ordered Li2TiSi0.5Ge0.5O5 (P-4m2) | HSEsol | calculated direct band gap: 5.646 eV
ordered Zr0.25Ti0.75O2 (C2/m), under 3 GPa | DFT (LDA) | calculated direct band gap: 1.949 eV
ordered Hf0.75Ti0.25O2 (P2/m), under 3 GPa | r²SCANh | calculated direct band gap: 3.685 eV
ordered Ga0.5In0.5N (C2/m) | GW (G0W0 from PBE) | calculated direct band gap: 1.133 eV; vs experiment: Ga0.5In0.5N (alloy, wurtzite, P63mc): band gap = 1.75 eV (film, 295 K, optical absorption)
SnHfO3 (R-3) | DFT-HSE06 | calculated direct band gap: 4.096 eV
LiCuZrS3 (Cmcm), +2.25% biaxial strain parallel to (001) | DFT-PBE | calculated direct band gap: 0.641 eV
macedonite (PTO), +2% biaxial strain parallel to (110) | GW (G0W0 from LDA) | calculated direct band gap: 3.853 eV
Ca4GeN4 (P2_1/c), +3% biaxial strain parallel to (010) | DFT-r2SCAN | calculated direct band gap: 1.744 eV
ordered Sn0.5Ge0.5O2 (P2_1/c) | GW (G0W0 from PBE) | calculated direct band gap: 1.990 eV
Sn2Pt2S7Se (P3m1) | HSE06@PBE (remark: doubtful: the step to a band edge, which was taken from another method's bands, may not hold here) | calculated direct band gap: 1.863 eV
MgCdB4H16 (Cmm2) | r²SCAN+D3(BJ) | calculated direct band gap: 5.124 eV
lutetium tantalate (P-4m2) | HSE06@PBE | calculated direct band gap: 4.848 eV
gallium(II) sulfide (R3m), constrained to the GaSe lattice | MS2 | calculated direct band gap: 1.254 eV; vs experiment: unstrained GaS (hexagonal layered, P63/mmc): smallest direct gap = 3.1 eV
α-tin(II) pyrophosphate (P2_1/c), +3% biaxial strain parallel to (001) | DFT (LDA) | calculated direct band gap: 3.512 eV
cotunnite-type SnCl2 (Pnma), +4.5% biaxial strain in the (100) plane | HSE06@PBE | calculated direct band gap: 4.232 eV; vs experiment: unstrained SnCl2 (Pnma): band gap = 3.9 eV (300 K, diffuse reflectance)
ordered ZnGa0.5Al1.5O4 (Cm) | HSE06@PBE | calculated direct band gap: 4.044 eV
Mo2SeS3, sheet, +0.8% uniaxial strain along a shortest lattice vector | DFT-PBEsol | calculated direct band gap: 1.684 eV
ordered W0.5Mo0.5Se1.25Te0.75 (P3m1), -2% [11-20] uniaxial strain | rev-vdW-DF2 | calculated direct band gap: 0.725 eV
LiScCoH5 (P4/nmm) | DFT (LDA) | calculated direct band gap: 0.163 eV
γ-trilithium arsenate, +1.5% biaxial strain parallel to (001) | DFT-PBE | calculated direct band gap: 4.086 eV
Cd2SeTe (R3m), +3% biaxial strain in the (0001) plane | GW (G0W0 from PBE) | calculated direct band gap: 0.802 eV
GaAl2As3 (P3m1) | HSE06@PBE | calculated direct band gap: 1.640 eV
Sr2YTaF12 (C222) | PBE0@PBE | calculated direct band gap: 7.941 eV
Cs2PbSnBr6 (P4/mmm), +2.4% biaxial strain parallel to (110) | PBE0 | calculated direct band gap: 2.502 eV